Within PET-OMat-S (machine-learned potential), hexagonal Ni2Ge [P6_3/mmc] (6 GPa) is found to have an average volume per atom of 11 A^3/atom.
Within LAK, trigonal WTiCrN3 [P-3m1] (remark: doubtful: it includes the strain energy of another functional's geometry) is found to have a formation enthalpy of -0.7 eV/atom.
Within HSEsol, orthorhombic ordered Nb0.5Ta0.5N [Imm2] is found to have a computed energy gap of 0.0 eV.
Experiment gives TiN (Fm-3m) a volume of 9.49 Å³/atom (diffraction). Within PET-MAD-S 1.6 (machine-learned potential), TiN is found to have an average volume per atom of 10 A^3/atom.
Sr3BaHF7 [Amm2] was studied in GGA-PBE, where its computed energy gap equals 4.8 eV.
Within GFN1-xTB (tight binding), hexagonal ordered Si0.25Ge0.75 [P-6m2] (+2% strain along [1-100], no Poisson relaxation) (remark: without LO-TO splitting) is found to have a highest optical phonon frequency at Γ of 356 cm^-1.
W2S3Se [P3m1] was studied in GFN1-xTB (tight binding), where its average volume per atom equals 17 A^3/atom.
trigonal Ag2Co [P-3m1] was studied in TPSS (remark: not the ground state), where its net magnetization equals 0.6 μB per atom.